Within r2SCAN, Ni₂FeSe₄ (C2/m) is found to have a vibrational free energy (50 K) of 28 meV/atom, a vibrational free energy (100 K) of 24 meV/atom, a vibrational free energy (200 K) of 4 meV/atom, a vibrational free energy (298 K) of -28 meV/atom, a vibrational free energy (600 K) of -167 meV/atom and a vibrational free energy (1000 K) of -411 meV/atom.
Electrons in ordered Hg₀.₄Cd₀.₄Zn₀.₂Te (I4̄m2) was studied in r2SCAN + SOC (remark: The undoped crystal's own electrons and holes change the coefficient by 10 μV/K or more up to 10¹⁸ per cm³ at 600 K and up to 10¹⁸ at 900 K, and the second set's often at heavier doping and lower temperature too. Those values hang on the gap, and on giving electrons and holes the same relaxation time. r2SCAN usually makes a gap too narrow. HSE06 gives these bands a gap of 0.60 eV), where its Seebeck coefficient at 900 K (doping 1e+18 per cm³) equals -153 μV/K and its Seebeck coefficient at 900 K (doping 1e+19 per cm³) equals -123 μV/K.
CaBe₂P₂ (P3̄m1) was studied in r2SCAN, where its vibrational free energy (50 K) equals 60 meV/atom, its vibrational free energy (100 K) equals 59 meV/atom, its vibrational free energy (200 K) equals 51 meV/atom, its vibrational free energy (298 K) equals 36 meV/atom, its vibrational free energy (600 K) equals -50 meV/atom and its vibrational free energy (1000 K) equals -220 meV/atom.
Within r2SCAN + SOC, AgAlSe₂ (P4̄m2) is found to have a undoped carriers of each sign (900 K) of 1.7e+16 per cm³.
Within r2SCAN, Sr₂AgSbO₆ (P2₁/c) is found to have a rms displacement along one axis at 298 K (Ag) of 0.072 Å, a rms displacement along one axis at 298 K (Sr) of 0.092 Å, a rms displacement along one axis at 298 K (Sb) of 0.067 Å and a rms displacement along one axis at 298 K (O) of 0.096 Å.
Within r2SCAN+U, double perovskite Ba₂MnWO₆ (Fm3̄m) (at a temperature of 600 K) is found to have a frequency below which heat is carried (50%) of 75 cm-1 and a frequency below which heat is carried (90%) of 336 cm-1.
Cr₄GeS₈ (F4̄3m) (at a temperature of 600 K) was studied in r2SCAN, where its frequency below which heat is carried (50%) equals 59 cm-1 and its frequency below which heat is carried (90%) equals 118 cm-1.
Within r2SCAN, ZnS₂ (Pa3̄) is found to have a highest polar longitudinal frequency of 266 cm-1.
Within r2SCAN, LiSi₂N₃ (Cmc2₁) is found to have a calculated band gap of 5.75 eV. In experiments on it, the optical gap is 6.4 eV (the energy of exciton creation, at an unstated temperature, by diffuse reflectance).
Within r2SCAN, BeGeN₂ (Pna2₁) is found to have a strongest infrared line of 677 cm-1, a strongest infrared line's intensity of 848 km/mol, a total infrared intensity of 3907 km/mol and a highest polar longitudinal frequency of 933 cm-1.
Within r2SCAN, BaNb2O6 (C2221) is found to have a rms displacement along one axis at 0 K (Ba) of 0.040 Å, a rms displacement along one axis at 0 K (Nb) of 0.034 Å and a rms displacement along one axis at 0 K (O) of 0.058 Å.
Within r2SCAN, Na2Er2B2TeO10 (P21/c) is found to have a rms displacement along one axis at 298 K (Na) of 0.127 Å, a rms displacement along one axis at 298 K (Er) of 0.064 Å, a rms displacement along one axis at 298 K (B) of 0.075 Å, a rms displacement along one axis at 298 K (Te) of 0.060 Å and a rms displacement along one axis at 298 K (O) of 0.086 Å.
CoPtO₂ (R3̄m) was studied in r2SCAN+U, where its rms displacement along one axis at 298 K (Co) equals 0.047 Å, its rms displacement along one axis at 298 K (Pt) equals 0.052 Å and its rms displacement along one axis at 298 K (O) equals 0.057 Å.
ordered Sr₀.₅Ca₁.₅Ge (Pmc2₁) was studied in HSE06 + SOC, where its undoped Seebeck coefficient with scattering by density of states (600 K) equals -586 μV/K and its undoped Seebeck coefficient with scattering by density of states (900 K) equals -400 μV/K.
RbLiCrO₄ (P31c) was studied in r2SCAN, where its volume equals 16.4 Å³ per atom. In the lab, RbLiCrO4 (P63) shows a volume of 16.92 Å³/atom (diffraction).
Within r2SCAN, SrPt2O6 (P-31m) is found to have a vibrational free energy (50 K) of 66 meV/atom, a vibrational free energy (100 K) of 63 meV/atom, a vibrational free energy (200 K) of 53 meV/atom, a vibrational free energy (298 K) of 34 meV/atom, a vibrational free energy (600 K) of -57 meV/atom and a vibrational free energy (1000 K) of -234 meV/atom.
Within r2SCAN+rVV10, ZnIn₂SnSb₄ (I4̄2m) is found to have a highest mode slope of 7.2 cm-1/GPa, a highest mode Gruneisen parameter of 1.76, a least Gruneisen parameter of modes from 50 cm-1 of -0.5 and a bulk modulus of 47 GPa.
niggliite (PtSn) was studied in r2SCAN, where its resistivity at 300 K (a) equals 6.2 μΩ cm and its resistivity at 300 K (c) equals 14 μΩ cm.
La₄N₂S₃ (C2/m) (at a temperature of 600 K) was studied in r2SCAN+rVV10, where its lattice thermal conductivity equals 3.1 W/(m K), its isotopically pure lattice thermal conductivity equals 3.1 W/(m K), its lattice thermal conductivity in 100 nm grains equals 2.3 W/(m K), its lattice thermal diffusivity equals 1.9 mm²/s, its isochoric heat capacity equals 1.62 MJ/(m³ K) and its heat capacity weighted anharmonic linewidth percent of frequency equals 3.4.
Within r2SCAN + SOC, BiScSe3 (P21/m) (remark: The undoped crystal's own electrons and holes change the coefficient by 10 μV/K or more up to 10¹⁸ per cm³ at 600 K and up to 10¹⁹ at 900 K, and the second set's often at heavier doping and lower temperature too. Those values hang on the gap, and on giving electrons and holes the same relaxation time. r2SCAN usually makes a gap too narrow. HSE06 gives these bands a gap of 0.84 eV) is found to have a undoped carriers of each sign (300 K) of 1e+14 per cm³, a undoped carriers of each sign (600 K) of 1.3e+17 per cm³ and a undoped carriers of each sign (900 K) of 2.1e+18 per cm³.
Cs₂CuNbSe₄ (Fddd) was studied in r2SCAN and r2SCAN+rVV10, where its static dielectric constant equals 6.8.
La₂NiRuO₆ (P2₁/c) was studied in r2SCAN+U, where its calculated least direct gap equals 0.43 eV.
Within r2SCAN, zinc-blende ZnSe (F4̄3m) (remark: signs depend on the cell's orientation) is found to have a Pockels coefficient (r41) of -2.49 pm/V.
BiTa₃(PO₄)₆ (R3) was studied in r2SCAN, where its strongest Raman line equals 1259 cm-1, its strongest Raman line percent of area equals 19, its strongest Raman line efficiency equals 110 ×10⁻⁹ per cm per sr, its total Raman efficiency equals 590 ×10⁻⁹ per cm per sr and its mean electronic permittivity equals 3.15.